With LDA, we obtain for W4SeTe7 (space group Pm) (remark: doubtful: it includes the strain energy of another functional's geometry) a heat of formation of -0.1 eV atom⁻¹.

Calculations on β′-MoO3 (space group P21/c) with r²SCANh yield a calculated electronic band gap of 2.7 eV. Experiment gives MoO3 (α, orthorhombic) a band gap of 3.0 eV (bulk, approximate value).

With r²SCAN+rVV10, we obtain for rosiaite-type NiSb2O6 (space group P-31m) a calculated electronic band gap of 1.9 eV. Measurements on NiSb2O6 (tetragonal trirutile, P42/mnm) find a band gap of 3.2 eV (powder, nanostructure, UV-vis absorption).

With PBE, we obtain for CNNbTa (space group Pmm2) (-2% uniaxial strain along [010]) a calculated electronic band gap of 0.0 eV.

With LAK, we obtain for a nanosheet of O<sub>2</sub>PbSn (+4% biaxial strain in its plane) (remark: doubtful: the cell isn't fully relaxed) a CBM depth below vacuum of 3.4 eV.

Calculations on Al3Ga3N4As2 (space group Amm2) (at 10 GPa) with r2SCAN yield a near-Fermi-level density of states (DOS, window half-width ≈ 0.4 eV) of 0.196 states/eV per atom.

Calculations on CdMn<sub>5</sub>S (space group P4/mmm) (on the lattice of Mn5CdSe) with PBEsol yield a near-Fermi-level density of states (DOS, window half-width ≈ 0.4 eV) of 0.824 states/eV per atom and a largest atomic spin magnetic moment of 3.399 μB.

With r2SCAN, we obtain for InO<sub>4</sub>SrV (space group I4mm) a near-Fermi-level density of states (DOS, window half-width ≈ 0.2 eV) of 0.234 states/eV per atom.

Calculations on Sb3S4 (space group P63/m) with PBE yield a near-Fermi-level density of states (DOS, window half-width ≈ 0.4 eV) of 0.371 states/eV per atom.

With r2SCAN, we obtain for LuO<sub>4</sub>Ta (space group P-4m2) a heat of formation of -3.3 eV atom⁻¹.

Calculations on InGaS2 (space group P-6m2) with PBE+D3(BJ) yield a unit cell dimension a of 3.730 angstrom, a cell length c of 15.86 angstrom, a calculated density of 4.321 g cm⁻³, a mean nearest-neighbour distance of 2.442 angstrom, a shortest S–X distance (X in the first shell) of 2.382 angstrom and a longest S bond length in the first coordination shell of 2.501 angstrom.

With PBEsol, we obtain for AlCCrTi (space group P3m1) (+3% uniaxial strain along [0001], other dimensions held) a mean nearest-neighbour distance of 2.194 angstrom, a shortest Ti–X distance (X in the first shell) of 2.076 angstrom and a longest Ti bond length in the first coordination shell of 2.080 angstrom.

With LDA, we obtain for corundum (Al<sub>2</sub>O<sub>3</sub>) (-2.4% biaxial strain in the (0001) plane) a volume of 8 Å^3/atom. When unstrained Al2O3 (R-3c) is measured, the volume is 8.47 Å³/atom (diffraction).

With PBEsol, we obtain for Co<sub>6</sub>TaV (space group P-6m2) (at 4 GPa) a calculated electronic band gap of 0.0 eV.

With AM05, we obtain for O<sub>6</sub>SnSr<sub>2</sub>Zr (space group P4/m) (+1% biaxial strain in the (001) plane) a calculated electronic band gap of 3.3 eV.

With HSE06, we obtain for O<sub>6</sub>Pb<sub>2</sub>TiZr (space group P4/mmm) (on the lattice of Ba2ZrTiO6) a calculated min. direct gap of 3.346 eV.